## TiWAl [P-6m2]
GGA-PBE results
V/N: 16.0 Å³ per atom

## wurtzite SiGe [P63mc]
PET-OMAD-S (machine-learned potential) results
V/N: 21.2 Å³ per atom

## Sn3Si3C4Ge2 [P3m1]
DFT-LDA results
V/N: 16.3 Å³ per atom

## bismuth manganese oxide (BiMnO3) [R3m]
MACE-MPA-0 (machine-learned potential) results
V/N: 13.2 Å³ per atom

## Ag3In4 intermetallic [I4/mmm], -1.5% isotropic strain within the (001) plane
DFT-LDA results
V/N: 19.6 Å³ per atom

## ZrAu intermetallic [Pm-3m]
PET-OMat-S (machine-learned potential) results
V/N: 20.2 Å³ per atom

## Ga6AsSb5 [Cm]
PET-MAD-S 1.6 (machine-learned potential) results
V/N: 27.8 Å³ per atom

## cinnabar HgTe, +1% isotropic strain within the (0001) plane
r²SCAN results
V/N: 33.3 Å³ per atom
experiment: unstrained HgTe (F-43m): volume 33.70 Å³/atom (diffraction)